First-principles data

orthorhombic Ga2Co3Fe3 in Pmmm, orthorhombic
functional: r2SCAN
volume: 11.7 Å³/atom

BaTiSi3O9 in P-6c2
functional: r2SCAN
volume: 13.4 Å³/atom
measured: volume = 13.31 Å³/atom (diffraction)

triclinic Ti7GeNb8Sb8O48 in P1, triclinic
functional: r2SCANh
volume: 12.1 Å³/atom

monoclinic Ga2Se5 in C2/c, monoclinic, spin-paired calculation
functional: r2SCAN+rVV10
volume: 25.1 Å³/atom

tetragonal CuCo3Sc4 in P4/mmm, tetragonal
functional: r2SCAN
volume: 15.9 Å³/atom

δ-MoN in P63mc
functional: r2SCAN
volume: 10.0 Å³/atom
measured: volume = 10.01 Å³/atom (diffraction)

orthorhombic Au3Mg2K in Cmcm, orthorhombic
functional: r2SCAN
volume: 24.1 Å³/atom

monoclinic Nb2Te2Se in P2_1/m, monoclinic
functional: r2SCAN+rVV10
volume: 23.2 Å³/atom

monoclinic In8Ag8Te7Se8Br in C2, monoclinic
functional: HSEsol
volume: 30.1 Å³/atom

tetragonal W7Nb in P4/mmm, tetragonal
functional: r2SCAN
volume: 16.1 Å³/atom

tetragonal MnHg4Te4Se in I-4, tetragonal
functional: r2SCAN+rVV10
volume: 32.7 Å³/atom

monoclinic Nb2ZrZnO8 in C2/c, monoclinic
functional: HSEsol
volume: 10.9 Å³/atom

Hg2Cd2ZnSe5 in I-4m2
functional: r2SCAN
volume: 27.8 Å³/atom

cubic AlGa7P8 in F-43m, cubic
functional: r2SCAN
volume: 20.3 Å³/atom

D023 hafnium trialuminide
functional: PBEsol
volume: 16.8 Å³/atom

trigonal Zr3Sc2N4 in P-3m1, trigonal
functional: r2SCAN+rVV10
volume: 13.1 Å³/atom

monoclinic SnNa2Se3 in Cc, monoclinic
functional: r2SCAN+rVV10
volume: 30.0 Å³/atom

orthorhombic germanium monosulfide
functional: r2SCAN+rVV10
volume: 21.0 Å³/atom
measured: volume = 20.54 Å³/atom (diffraction)

trigonal Mg5DySb4 in P-3m1, trigonal
functional: r2SCAN
volume: 26.6 Å³/atom

orthorhombic IrTi3N in Cmcm, orthorhombic
functional: r2SCAN
volume: 13.4 Å³/atom

tetragonal Be7HgMg8Te16 in I-4, tetragonal
functional: HSEsol
volume: 27.7 Å³/atom

triclinic Zr15FePb16O48 in P1, triclinic
functional: r2SCAN
volume: 14.4 Å³/atom

monoclinic Cd2Li2O3 in C2/m, monoclinic
functional: r2SCAN
volume: 11.8 Å³/atom

rhombohedral BiSmTe3 in R3m, rhombohedral
functional: r2SCAN+rVV10
volume: 35.3 Å³/atom